[optB88-vdW] Al5P2As3 [R3m, No. 160] (remark: doubtful: it includes the strain energy of another functional's geometry): formation energy = -0.64 eV/atom
[PBEsol] tungsten molybdenum nitride WMo7N8 [P-6m2, No. 187], -1% uniaxial strain along [1-100]: mean transverse strain = 0.240 %
[LDA] scandium indium nitride Sc2InN3 [Immm, No. 71], -1.2% uniaxial strain along [100] (remark: doubtful): hole mass (harmonic mean over directions) = 0.540 m_e
[HSE06@PBE] Zr3Si3N8 [P-6, No. 174]: calculated band gap = 3.28 eV
[PBEsol] PdSe (palladium(II) selenide) [P63/mmc, No. 194]: density = 8.610 g/cm³, mean distance to the nearest neighbour = 2.621 Å, lattice constant a = 3.825 Å, lattice constant c = 5.644 Å, shortest distance from Pd to another atom = 2.621 Å; vs lab value: PdSe (P42/m): density 7.8 g/cm³
[r²SCAN] hafnium vanadium nitride HfVN2 [P4/mmm, No. 123]: density of states within about 0.2 eV of the Fermi level = 0.346 states/eV per atom, mean Fermi velocity = 4.962 10⁵ m/s
[GFN1-xTB (tight binding)] gallium aluminum phosphide GaAlP2 [Cm, No. 8], +1.2% uniaxial strain along [010]: energy relative to the unstrained cell = 0.985 meV/atom, uniaxial stress, positive in tension = 1.197 GPa
[LDA] manganese palladium telluride MnPdTe2 [P-3m1, No. 164]: density of states within about 0.2 eV of the Fermi level = 0.548 states/eV per atom, spin polarisation near the Fermi level = 10.07 %, largest spin moment on one atom = 3.602 μB
[PBE+U] strontium nickel vanadium oxide SrNiV3O8 [R-3m, No. 166]: calculated gap between filled and empty bands at the mesh's k-points, which can be wider than the band gap (0 if under 0.1 eV) = 1.41 eV
[PBEsol] intermetallic Be3Ti [R-3m, No. 166], +2.4% uniaxial strain along [11-20]: lattice constant c = 21.03 Å, density = 3.058 g/cm³, mean distance to the nearest neighbour = 2.251 Å, shortest distance from Be to its first shell of neighbours = 2.127 Å, longest distance from Be to its first shell of neighbours = 2.291 Å, mean transverse strain = -0.468 %; vs lab value: unstrained Be3Ti (NbBe3 type, R-3m): a = 4.49, c = 21.32 Å; unstrained Be3Ti (R-3m): density 3.008 g/cm³ (X-ray density)
[MACE-MPA-0 (machine-learned potential)] magnesium copper oxide MgCu3O4 [P3m1, No. 156]: bulk modulus = 126 GPa
[PBE+D3(BJ)] gray antimony (Sb): volume = 29.6 Å³/atom; vs lab value: volume 29.99 Å³/atom (78 K, diffraction)
[LDA] tin zinc oxide SnZnO2 [P4mm, No. 99] (remark: without LO-TO splitting): highest zone-center phonon frequency = 548 cm-1
[PET-MAD-S 1.6 (machine-learned potential)] intermetallic TiTa2Nb2Ru5 [P4/mmm, No. 123]: lowest optical phonon at the zone centre (negative if imaginary) = 44.11 cm⁻¹
[PBE] Cu2O [Pn-3m], +3% shear strain between [001] and [110]: mean distance to the nearest neighbour = 1.865 Å, shortest distance from O to its first shell of neighbours = 1.864 Å, longest distance from O to its first shell of neighbours = 1.868 Å
[PBE+U] Na8Li6Fe2O9 [P1]: largest spin moment on one atom = 3.670 μB
[PBEsol] MgZnGe2O6 [Cm] (remark: doubtful): hole mass (harmonic mean over directions) = 1.892 m_e
[HSE06] W2Te3S, 2D form, +1.5% biaxial strain in its plane (remark: doubtful): ionization energy = 5.44 eV
[rev-vdW-DF2] PbInNH2 [P-6m2, No. 187]: volume = 18.8 Å³/atom
[EAM (force field)] intermetallic Fe7Pt [Im-3m, No. 229]: lowest optical phonon at the zone centre (negative if imaginary) = 102.6 cm⁻¹
[PBE] zirconium titanium oxide ZrTi3O8 [C222, No. 21], +1.5% uniaxial strain along [010], other dimensions held: energy relative to the unstrained cell = 1.369 meV/atom, uniaxial stress, positive in tension = 2.829 GPa
[rigid-ion Morse (force field)] BaSrTi2O6 (BST50) [Fm-3m, No. 225], +3% uniaxial strain along [111], other dimensions held (remark: without LO-TO splitting): highest zone-center phonon frequency = 775 cm-1
[PBE] NaCrP2S7 [C2], +2.4% biaxial strain in the (001) plane: lattice constant a = 8.852 Å, lattice constant b = 9.989 Å, lattice constant c = 6.607 Å, density = 2.117 g/cm³, mean distance to the nearest neighbour = 2.179 Å, shortest distance from P to its first shell of neighbours = 2.036 Å
[optB88-vdW] zirconium niobium nitride ZrNb5N6 [Cmmm, No. 65], at 12 GPa: density of states within about 0.4 eV of the Fermi level = 0.461 states/eV per atom